## KAg2PO4 [I-42m]
hybrid DFT (HSE06) results
calculated least direct gap: 3.58 eV

## B2O3 [C2]
r2SCAN+rVV10 results
density: 2.35 g/cm³
cohesive energy: 6.76 eV/atom
experiment: B2O3 (amorphous): density = 1.81 g/cm³ (quenched glass); B2O3 (phase not stated): cohesive energy = 754.43 kcal/mol (single crystal, atomization enthalpy at 298.15 K)

## SbICl2 [Pnma]
r2SCAN+rVV10 results
volume: 32.9 Å³/atom

## Ba2CoRuO6 [R3m]
DFT (r2SCAN) results
volume: 13.4 Å³/atom

## NiMn2(BO3)2 [P2_12_12]
r2SCAN+U results
density: 4.33 g/cm³

## Rb2SF6 [C2/m]
DFT (r2SCAN) results
formation energy: -2.27 eV/atom

## half-Heusler LuPtSb
DFT (PBE) results
density: 11.66 g/cm³
cohesive energy: 5.29 eV/atom
states at Fermi level: 0.01 per eV per atom

## lithium hexafluorogermanate (Li2GeF6) [P-31m]
DFT (r2SCAN) results
bulk modulus: 69 GPa

## LiAlVO3 [C2/m]
DFT (r2SCAN) results
largest atomic moment: 2.04 μB
magnetisation: 0.00 T
lead of parallel spins over the best other order: -383 meV per magnetic atom

## Mn3F8 [C2/m]
r2SCAN+U results
volume: 13.4 Å³/atom

## cesium pentafluoroaluminate (Cs2AlF5) [P4/mmm]
PBE0 results
net magnetic moment: 0.00 μB/atom

## Zr4CoNi5Sn4 [P-42m]
DFT (PBEsol) results
largest atomic moment: 1.16 μB
magnetisation: 0.00 T
size of the spin polarisation at Fermi level: 0.0 %
lead of parallel spins over the best other order: -26 meV per magnetic atom

## CaCo2BeB2 [Cmmm]
DFT (r2SCAN) results
net magnetic moment: 0.00 μB/atom

## quicklime (CaO) [P6_3/mmc]
DFT (r2SCAN) results
formation energy: -3.12 eV/atom
experiment: CaO (rock-salt, Fm-3m): formation enthalpy = -151.9 kcal/mol, or -3.294 eV/atom (298 K)

## Fe2HfBr10 [P2/c]
r2SCAN+rVV10 results
volume: 29.0 Å³/atom

## Na2OsTaO6 [P2_1/m]
DFT (r2SCAN) results
net magnetic moment: 0.00 μB/atom

## In4SnTeBr4 [I4/m]
HSEsol results
calculated band gap: 1.29 eV

## Pt6Sb [P4/mmm]
DFT (r2SCAN) results
density: 18.04 g/cm³
cohesive energy: 5.37 eV/atom
states at Fermi level: 0.695 per eV per atom

## BaFeAlSe4 [P1]
r2SCAN+rVV10 results
density: 4.52 g/cm³
energy above competing phases: 29 meV/atom
cohesive energy: 4.34 eV/atom

## lithium orthovanadate (Li3VO4) [Cmcm]
DFT (r2SCAN) results
volume: 10.9 Å³/atom
experiment: Li3VO4 (Pmn21): volume = 10.65 Å³/atom (diffraction)

## Ti2Nb2Sn [R-3m]
DFT (r2SCAN) results
net magnetic moment: 0.00 μB/atom

## CdGeSeBr2 [Cmcm]
r2SCAN+rVV10 results
formation energy: -0.65 eV/atom

## CsBaBiSnTe5 [Cmc2_1]
r2SCAN+rVV10 results
volume: 39.7 Å³/atom

## RbInGe2Te6 [P1]
hybrid DFT (HSE06) results
calculated least direct gap: 1.69 eV